First-principles data

According to r2SCAN+SOC, ditantalum silicide (I4/mcm) (uniaxial strain ε = +1.6% along [100]) has an electronic density of states near the Fermi level (within about 0.2 eV) of 0.402 states/eV per atom. According to DFT (PBEsol), Mg2RhCuO6 (R3) (uniaxial strain ε = +2% along [11-20]) has a ΔE vs. the undeformed cell of 2.123 meV/atom and a uniaxial stress (tension positive) of 3.555 GPa. According to DSH, K2CaPbBr6 (Fm-3m) has a theoretical lowest direct bandgap of 5.904 eV and a median photon energy of the optical transitions of 9.387 eV. At the DFT (PBEsol) level, β-silver bismuth selenide (pressure: 6 GPa) shows a volume of 22 Å3/atom. As measured, AgBiSe2 (R-3m) at ambient pressure has a volume of 24.77 Å³/atom (diffraction). At the PET-OMat-S (machine-learned potential) level, cobalt phosphosulfide (Pca21) (remark: without LO-TO splitting) shows a highest Γ-point phonon frequency of 453 cm-1. At the r2SCAN+D3(BJ)-ATM+SOC level, C2H6Hg (P21/c) shows an average electron effective mass of 0.90 m₀. At the r2SCAN+D3(BJ) level, C2H7N3O2 (P-1) (biaxially strained by +1.2% in the (010) plane) shows a theoretical energy gap of 4.0 eV. According to SCAN, KYIn2Cl6 (R3) (+1.5% shear strain between [1-100] and [0001]) (remark: doubtful) has a hole eff. mass (directional harmonic avg.) of 4.054 m₀. According to PET-OMAD-S (machine-learned potential), TiW3S6Se2 (R-3m) (remark: without LO-TO splitting) has a highest Γ-point phonon frequency of 364 cm-1. At the r2SCAN+D3(BJ) level, CO2 (Pa-3) (at 1.5 GPa) (remark: doubtful) shows a hole eff. mass (directional harmonic avg.) of 3.674 m₀. According to r2SCAN meta-GGA, ZrFe2Sb (P63/mmc) (remark: not the ground state) has a bulk modulus K of 117 GPa. At the DFT-LDA level, Cd2HgSe3 (I4/mmm) shows a theoretical energy gap of 0.0 eV. According to r2SCAN meta-GGA, BaCuCrF6 (C2) has an energy at which optical absorption first reaches 10 per micrometre of 6.584 eV, a spectral reflectance at 589 nm of 4.721 %, a real part of the complex refractive index at 589 nm of 1.554, a k at 589 nm of 0.033, a real part of the complex refractive index at 193 nm of 1.880 and a k at 193 nm of 0.082. According to WC, Sr2NiPtO6 (P-3m1) has an average electron effective mass of 1.24 m₀. At the DFT (PBEsol) level, Cd5Mg2Te7 (R3m) (uniaxial strain ε = -2.4% along [0001]) shows a volume of 34 Å3/atom. At the PET-OMat-S (machine-learned potential) level, Lu3ScHfN4 (Cm) (+4.5% [010]/[100] shear strain) shows a ΔE vs. the undeformed cell of 9.633 meV/atom and a shear stress of 4.694 GPa. At the r2SCAN meta-GGA level, V2MoSe6 (P1) (P1 ordering) (remark: doubtful: it includes the strain energy of another functional's geometry) shows an energy difference ΔE with respect to the C2/m ordered configuration of -0.985 meV/atom. At the DFT-LDA level, body-centered cubic vanadium (biaxially strained by +2% in the (111) plane) shows a volume of 13 Å3/atom. As measured, unstrained V (Im-3m) has a volume of 13.88 Å³/atom (diffraction). According to DFT (PBEsol), Ta3Ir2PdGaAlIn (Pm) has a volume of 16 Å3/atom. According to PET-OMat-S (machine-learned potential), Hf3Pb (Pm-3n) has a GH of 19.35 GPa, a Young's modulus (Voigt–Reuss–Hill average) of 54.40 GPa, a c11 of 170.3 GPa, a c12 of 59.48 GPa, a c44 of 7.78 GPa and a Poisson's ratio (Voigt–Reuss–Hill average) of 0.406. At the LDA+U level, Sc2MnTeO8 (Cmmm) (spins ferromagnetic) shows a maximum local spin moment of 2.803 μB. According to PET-OMat-S (machine-learned potential), ZrIrCuAl (P-43m) has a volume of 16 Å3/atom. At the OFR2 level, AgSc4AlSe8 (P-42m) (uniaxial strain ε = -1.2% along [100]) shows a theoretical energy gap of 1.8 eV. According to r2SCAN meta-GGA, Cd3Be2S3Te2 (I-4m2) has a bulk modulus K of 60 GPa. According to TM, NbNi (Pmma) (uniaxial strain ε = +1.2% along [001]) has a volume of 14 Å3/atom. According to DFT (PBEsol), ZnLa2C2 (I4/mmm) (cell parameters taken from MgLa2C2) has a spectral reflectance at 589 nm of 53.58 %, a real part of the complex refractive index at 589 nm of 2.972, a k at 589 nm of 3.135, a real part of the complex refractive index at 193 nm of 1.910 and a k at 193 nm of 1.949. According to DFT (PBEsol), Cs2KMoBr6 (Fm-3m) has a hole eff. mass (directional harmonic avg.) of 2.423 m₀, a GH of 6.48 GPa, a Young's modulus (Voigt–Reuss–Hill average) of 17.25 GPa, a c11 of 41.29 GPa, a c12 of 4.96 GPa and a c44 of 2.69 GPa. At the MN15 level, In2Al5P4As3 (R3m) shows a theoretical energy gap of 2.6 eV. At the r2SCAN meta-GGA level, Hf2Sn (I4/mcm) shows a formation energy per atom of -0.3 eV/atom. According to DFT (PBEsol), Ga2AsSb (R3m) has a lattice constant a of 4.169 angstrom, a unit-cell parameter c of 40.83 angstrom, a density of 5.450 g cm⁻³, a mean nearest-neighbor separation of 2.515 angstrom, a distance from gallium to the closest atom in its first coordination shell of 2.448 angstrom and a distance from Ga to its farthest first-shell neighbor of 2.650 angstrom. At the r2SCAN meta-GGA level, Ti8CdCu3 (C2/m) shows a theoretical energy gap of 0.0 eV. According to SOGGA, Sr3Hg2P4 (C2/m) has a volume of 24 Å3/atom.